Computed values

Crystal & Symmetry & Functional & Result & observed \\
\hline
ThSrNa₂Te₄ & P2/m, monoclinic & HSE06 & calculated smallest valence-to-conduction band separation at the same k-point 1.88 eV; calculated band-gap energy (incl. SOC) 1.63 eV; calculated min. direct gap (incl. SOC) 1.63 eV & - \\
ScN₂H₅F₂ & P2₁/c, monoclinic & HSE06 & calculated smallest valence-to-conduction band separation at the same k-point 6.88 eV; calculated band-gap energy (incl. SOC) 6.84 eV & - \\
vanthoffite (Na₆MgS₄O₁₆) & - & HSE06 & calculated smallest valence-to-conduction band separation at the same k-point 7.45 eV; calculated band-gap energy (incl. SOC) 7.42 eV & - \\
IrAl₂In₂Ba₅O₁₃Cl & P6₃/mmc, hexagonal & HSE06 & calculated smallest valence-to-conduction band separation at the same k-point 1.78 eV & - \\
BeHgTe₂ & I-42d, tetragonal & HSE06 & calculated smallest valence-to-conduction band separation at the same k-point 1.91 eV; calculated band-gap energy (incl. SOC) 1.60 eV; calculated min. direct gap (incl. SOC) 1.60 eV & - \\
IrAlScO₆ & P-31c, trigonal & HSE06 & calculated smallest valence-to-conduction band separation at the same k-point 1.79 eV & - \\
Rb2NpSnTe4 & P2/m & r2SCAN+rVV10 & calculated smallest valence-to-conduction band separation at the same k-point 0.49 eV; calculated band-gap energy (incl. SOC) 0.25 eV & - \\
Li2Mg3NpS6 & C2/m & HSE06 & calculated smallest valence-to-conduction band separation at the same k-point 2.90 eV & - \\
CuPSe₃ & C2/m, monoclinic & HSE06 & calculated smallest valence-to-conduction band separation at the same k-point 1.02 eV & - \\
Ag₃FeAs₂O₈ & C2/m, monoclinic & HSE06 & calculated smallest valence-to-conduction band separation at the same k-point 2.64 eV & - \\
FeBa₃N₃ & P6₃/m, hexagonal & HSE06 & calculated smallest valence-to-conduction band separation at the same k-point 0.43 eV & - \\
ZrTiO4 & C2/m & HSE06 & calculated smallest valence-to-conduction band separation at the same k-point 5.02 eV; calculated band-gap energy (incl. SOC) 4.74 eV & ZrTiO4 (alloy, Pbcn): band gap 3.65 eV (diffuse reflectance at room temperature) \\
MnCdRb₂F₆ & Fm-3m, cubic & r2SCAN+U & calculated smallest valence-to-conduction band separation at the same k-point 2.77 eV & - \\
ZnS₂O₆F₂ & P-3, trigonal & GW (G0W0@r2SCAN) & calculated smallest valence-to-conduction band separation at the same k-point 10.14 eV; quasiparticle weight at the valence band maximum 0.82; QP renormalization factor Z_CBM 0.87; calculated band-gap energy (incl. SOC) 9.32 eV; calculated min. direct gap (incl. SOC) 10.13 eV & - \\
CrY₂S₄ & Pca2₁, orthorhombic & HSE06 & calculated smallest valence-to-conduction band separation at the same k-point 1.32 eV & - \\
C₁₁H₉ClN₂ & P-1, triclinic & HSE06 & calculated smallest valence-to-conduction band separation at the same k-point 3.75 eV; calculated band-gap energy (incl. SOC) 3.67 eV & - \\